- pyrite-type osmium diselenide: PET-OMat (a learned potential that was trained on PBE), at its own relaxed structure and not DFT's atomic volume 18.2 Å3/atom; vs lab value: volume = 17.52 Å³/atom (diffraction)